Task: estimate the r²SCAN result for monoclinic Au3Ag2Sn [C2/m] (-1% biaxial strain parallel to (001)).
Answer: maximum first-shell Ag–neighbour separation r_max 3.556 Å and strain along the (001) plane normal 1.078 %

Q: What does GGA-PBE give for hexagonal BaLi2 [P6/mmm]?
A: The lowest ω_opt(Γ) (< 0 if imaginary) is 164.9 cm^-1.

Task: estimate the GGA-PBEsol result for monoclinic CuZr2 [C2/m] (-1.2% biaxial strain parallel to (010)).
Answer: volume per atom 18.6 Å^3/atom
Measurements on unstrained CuZr2 (I4/mmm) find a volume of 19.33 Å³/atom (diffraction).

Q: What does GGA-PBEsol give for monoclinic AuSbMo2O8 [P2]?
A: The average electron effective mass is 1.43 m_0.